{"compound": "monoclinic ZrO2", "method": "PBE0", "energy of formation [eV per atom]": -3.62, "lab value": "formation enthalpy = -1101 kJ/mol (at 298.15 K)"}
{"compound": "B1 GdN", "method": "rev-vdW-DF2", "energy of formation [eV per atom]": -1.76, "lab value": "formation enthalpy = -331 kJ/mol (rock salt)"}
{"compound": "long-period superstructure ε-Cu3Sn", "method": "AM05", "energy of formation [eV per atom]": -0.03, "lab value": "Cu3Sn (ε): formation enthalpy = -30 kJ/mol"}
{"compound": "AlTi4N3 MAX phase", "method": "BLYP", "energy of formation [eV per atom]": -1.41}
{"compound": "alpha-Bi2O2(SeO3)", "space_group": "Aem2", "method": "revPBE+D3", "energy of formation [eV per atom]": -1.11, "lab value": "formation enthalpy = -884.5 kJ/mol (polycrystal, 298.15 K, decomposition equilibrium)"}
{"compound": "K3YF6", "space_group": "P2_1/c, #14", "method": "r2SCAN", "energy of formation [eV per atom]": -3.58}
{"compound": "defect chalcopyrite HgGa2S4", "space_group": "I-4, #82", "method": "revPBE", "energy of formation [eV per atom]": -0.48}
{"compound": "BaB6", "space_group": "Pm-3m, #221", "method": "AM05", "energy of formation [eV per atom]": -0.42, "lab value": "formation enthalpy = -79.6 kcal/mol (298 K)"}
{"compound": "ThRh3", "space_group": "Pm-3m, #221", "method": "r2SCAN, corrected for spin-orbit coupling", "energy of formation [eV per atom]": -0.74, "lab value": "formation enthalpy = -321.7 kJ/mol (cubic, 298 K)"}
{"compound": "Cr3C2", "space_group": "Pnma, #62", "method": "r2SCAN", "energy of formation [eV per atom]": -0.01, "lab value": "formation enthalpy = -88.8 kJ/mol (orthorhombic, 298 K)"}
{"compound": "beta-Ga2Se3", "space_group": "Cc", "method": "BLYP", "energy of formation [eV per atom]": -0.59, "lab value": "Ga2Se3 (cubic, F-43m): formation enthalpy = -408.8 kJ/mol (298 K)"}
{"compound": "VOCl", "space_group": "Pmmn, #59", "method": "LDA", "energy of formation [eV per atom]": -2.06, "lab value": "formation enthalpy = -607 kJ/mol (298.15 K)"}